[G₀W₀@r²SCAN] In4(P2S6)3 (space group P21/c), on the r2SCAN+rVV10 structure: calculated bandgap energy = 2.89 eV
[QSGW with the vertex] rock-salt lead(II) selenide (space group Fm-3m), cell and ions relaxed in r2SCAN+rVV10: calculated bandgap energy = 0.89 eV; vs measured: band gap 0.28 eV (300 K)
[HSE06 with spin-orbit coupling] Ba3InS4Cl (space group I4/mcm), cell and ions relaxed in r2SCAN+rVV10: calculated bandgap energy = 3.83 eV
[optB86b-vdW] Cr23C6 (space group Fm-3m): calculated bandgap energy = 0.00 eV; vs measured: band gap 0 eV (metallic, no gap)
[PBE0] alpha-bismuth trioxide (space group P2_1/c), geometry optimized with r2SCAN: calculated bandgap energy = 4.06 eV; vs measured: band gap 2.8 eV (α, monoclinic)
[DD-r²SCANH with spin-orbit coupling] Na2ZnSn2S6 (space group Fdd2), cell and ions relaxed in r2SCAN+rVV10: calculated bandgap energy = 3.56 eV; vs measured: band gap 2.71 eV (orthorhombic)
[MS2] PrAs (space group Fm-3m) (remark: 4f levels left out): calculated bandgap energy = 0.00 eV
[DFT-HSE06] BaCuTeF (space group P4/nmm): calculated bandgap energy = 2.01 eV; vs measured: band gap 2.3 eV (298 K, bulk sample)
[G₀W₀@r²SCAN] cubic perovskite caesium calcium chloride, cell and ions relaxed in r2SCAN+rVV10: calculated bandgap energy = 8.54 eV
[an optimally tuned hybrid with spin-orbit coupling] claudetite (diarsenic trioxide) (space group P2_1/c), cell and ions relaxed in r2SCAN+rVV10: calculated bandgap energy = 5.81 eV; vs measured: band gap 4.0 eV (monoclinic)
[DFT (LDA)] K2Si2O5 (space group Cc): calculated bandgap energy = 4.51 eV
[B3LYP] monoclinic sodium metathioantimonite, geometry optimized with r2SCAN: calculated bandgap energy = 2.03 eV; vs measured: optical gap 1.73 eV (at room temperature, by diffuse reflectance, on a powder)
[G₀W₀@PBE] BaHgS2 (space group Pmc2_1), cell and ions relaxed in r2SCAN+rVV10: calculated bandgap energy = 2.02 eV
[G₀W₀@HSE06] RbPSe6 (space group Pca2_1), cell and ions relaxed in r2SCAN+rVV10: calculated bandgap energy = 3.18 eV
[B3LYP] SrHfO3 (space group Pnma), on the r2SCAN structure: calculated bandgap energy = 6.18 eV; vs measured: SrHfO3 (Pnma): band gap 6.1 eV (film, spectroscopic ellipsometry)
[CAM-B3LYP] rock-salt RbBr (space group Fm-3m), on the r2SCAN+rVV10 structure: calculated bandgap energy = 8.28 eV; vs measured: band gap 7.5 eV (at an uncertain temperature)
[r²SCANh] cubic perovskite potassium cobalt trifluoride: calculated bandgap energy = 3.79 eV
[G₀W₀@HSE06] Tl2CdSnSe4 (space group I-42m), on the r2SCAN+rVV10 structure: calculated bandgap energy = 1.65 eV; vs measured: band gap 1.39 eV (optical)
[HLE17] Ca12Al14O33 (dodecacalcium hepta-aluminate) (space group I-4), geometry optimized with r2SCAN: calculated bandgap energy = 2.98 eV; vs measured: Ca12Al14O33 (C12A7, I-43d): band gap 7.0 eV
[r²SCAN0] Zn3As2 (trizinc diarsenide) (space group P4_2/nmc): calculated bandgap energy = 1.48 eV; vs measured: Zn3As2 (phase not stated): band gap 0.9 eV
[LAK] crocoite (lead(II) chromate), geometry optimized with r2SCAN: calculated bandgap energy = 2.19 eV; vs measured: band gap 2.3 eV
[LC-ωPBE] P2Se5 (diphosphorus pentaselenide) (space group P2_1/c), cell and ions relaxed in r2SCAN+rVV10: calculated bandgap energy = 6.86 eV
[HSEsol] CsTmCdTe3 (space group Cmcm) (remark: 4f levels left out): calculated bandgap energy = 2.12 eV; vs measured: band gap 2.01 eV (orthorhombic)
[r²SCANh] BaSm2CuO5 (space group Pnma) (remark: 4f levels left out): calculated bandgap energy = 2.95 eV
[evGW0] rock-salt barium monoxide (space group Fm-3m), geometry optimized with r2SCAN: calculated bandgap energy = 4.06 eV; vs measured: band gap 4.0 eV (rocksalt)
[BLYP] honeycomb sodium iridate: calculated bandgap energy = 0.00 eV; vs measured: band gap 0.34 eV (monoclinic layered honeycomb, single crystal, 130 K, angle-integrated photoemission with in-situ potassium deposition)
[HSEsol] calcite-type manganese(II) carbonate: calculated bandgap energy = 5.23 eV
[B3LYP] La2ZrS5 (space group Pnma): calculated bandgap energy = 2.41 eV
[DFT-HSE06] B1 gadolinium monoarsenide, cell and ions relaxed in r2SCAN+rVV10: calculated bandgap energy = 0.00 eV
[HSE06 with spin-orbit coupling] vacancy-ordered double perovskite rubidium hexabromostannate(IV), cell and ions relaxed in r2SCAN+rVV10: calculated bandgap energy = 2.13 eV
[G₀W₀@r²SCAN+U] spinel Mn ferrite, DFT+U geometry obtained with the r2SCAN functional: calculated bandgap energy = 1.81 eV; vs measured: MnFe2O4 (Fd-3m): band gap 1.5 eV (nanostructure, 6 nm, diffuse reflectance)
[DFT-HSE06] ZrCl4 (zirconium(IV) chloride) (space group P2/c): calculated bandgap energy = 5.11 eV